Simulation summary

Within HISS, hexagonal LaBr3 (after r2SCAN+rVV10 structural relaxation) is found to have a computed least direct gap of 5.10 eV. Measurements on LaBr3 (P63/m) find an optical gap of 5.4 eV (10 K, synchrotron luminescence excitation spectra).

Within BLYP, orthorhombic GeS (remark: it relaxed far from the starting structure) is found to have a formation energy of -0.30 eV per atom. As measured, it has a formation enthalpy of -69 kJ/mol (orthorhombic).

antifluorite Be2C was studied in OFR2, where its elastic constant C33 equals 562 GPa, its elastic constant C44 equals 193 GPa and its elastic constant C66 equals 193 GPa.

MAX-phase Ti2GeC was studied in PBE0, where its lattice constant a equals 3.051 Å and its lattice constant c equals 12.965 Å. Experimentally, Ti2GeC (P63/mmc) has a = 3.07, c = 12.93 Å (MAX phase).

Within PBEsol, ReB4 (P63/mmc, No. 194) is found to have a volume of 7.9 Å³ per atom.

Within HSE06+D3, Sr2Si5N8 (Pmn21, No. 31) is found to have a computed band gap of 4.57 eV. Experimentally, it has an optical gap of 4.4 eV (approximate, reflection spectrum).

Within PBE0, 3R-CuCrO2 is found to have a computed band gap of 4.05 eV. In the lab, it shows a band gap of 3.2 eV.

La3Te4 (I-43d, No. 220) was studied in HSEsol, where its formation energy equals -1.85 eV per atom.

Within r2SCAN+rVV10, corrected for spin-orbit coupling, RhSn2 (I4/mcm) is found to have a formation energy of -0.40 eV per atom.

Within MS2, Fe2P (P-62m, No. 189) is found to have a spin moment of Fe of 2.00 μB. When it is measured, the ordered moment is 2.2 μB (for Fe, the largest, at the site with five P neighbours, by neutron diffraction).

Within MS2, CsGeB3O7 (Pna21, No. 33) is found to have a lattice constant a of 9.602 Å, a lattice constant b of 9.885 Å and a lattice constant c of 6.999 Å. Measurements on CsGeB3O7 (Pna21) find a = 9.542, b = 9.823, c = 7.009 Å (293 K, diffraction, on the paper's own axes).

Within optB88-vdW, half-Heusler HfCoSb is found to have a lattice constant a of 6.059 Å. Measurements on it find a = 6.04 Å.

Within r2SCAN+D3, Cr2AlC MAX phase (P63/mmc) is found to have an elastic constant C33 of 361 GPa, an elastic constant C44 of 136 GPa and an elastic constant C66 of 146 GPa.

Within BEEF-vdW, ZrNiSn half-Heusler is found to have an isotropic shear modulus of 70.3 GPa, an isotropic Young's modulus of 176 GPa, an isotropic Poisson's ratio of 0.249, an elastic constant C11 of 222 GPa, an elastic constant C12 of 63.8 GPa and an elastic constant C13 of 63.8 GPa. In experiments on it, the shear modulus is 75.1 GPa (half-Heusler, isotropic polycrystal, printed as c44, RUS), the Young's modulus is 187.7 GPa (half-Heusler, polycrystal, hot-pressed, RUS) and the Poisson's ratio is 0.249 (half-Heusler, polycrystal, hot-pressed).

CsYZnSe3 (Cmcm, No. 63) was studied in r2SCAN+D4, where its volume equals 30.0 Å³ per atom. Measurements on it find a volume of 29.82 Å³/atom (153 K, diffraction).

Within vdW-DF-cx, SrZrO3 (Pnma, No. 62) is found to have a volume of 13.8 Å³ per atom. Measurements on it find a volume of 13.79 Å³/atom (diffraction).

Within r2SCAN+rVV10, Ta2NiS5 (Cmcm, No. 63) is found to have a cohesive energy of 5.69 eV per atom.

Within HSEsol, α-Co2SiO4 is found to have a formation energy of -2.14 eV per atom. Experiment gives it a formation enthalpy of -1412 kJ/mol (olivine, 298.15 K).

Within PBE+D3, rock-salt KI is found to have a TO phonon at Γ of 105 cm⁻¹. In the lab, it shows a zone-centre TO phonon of 101 cm⁻¹ (table mostly at 300 K).

rock-salt BaS (Fm-3m, No. 225) was studied in SCAN, where its isotropic shear modulus equals 26.0 GPa, its isotropic Young's modulus equals 65.5 GPa, its isotropic Poisson's ratio equals 0.258, its elastic constant C11 equals 101 GPa, its elastic constant C12 equals 17.3 GPa and its elastic constant C13 equals 17.3 GPa.

Within PET-MAD (a learned potential that was trained on r2SCAN), at its own relaxed structure and not DFT's, fluorite-type HgF2 is found to have a formation energy of -1.62 eV per atom. Experiment gives HgF2 (Fm-3m) a formation enthalpy of -422.6 kJ/mol (cubic, 298 K).

Within rVV10, SrGeO3 (Pm-3m) is found to have a formation energy of -2.34 eV per atom.

BaMgF4 (Cmc21, No. 36) was studied in r2SCANh, where its elastic constant C33 equals 103 GPa, its elastic constant C44 equals 25.7 GPa and its elastic constant C66 equals 33.4 GPa.

orthorhombic PtSi (Pnma, No. 62) was studied in r2SCAN+D4, where its lattice constant a equals 5.596 Å, its lattice constant b equals 3.598 Å and its lattice constant c equals 5.934 Å. Experiment gives PtSi (Pnma) a = 5.595, b = 3.603, c = 5.932 Å (diffraction, on the paper's own axes).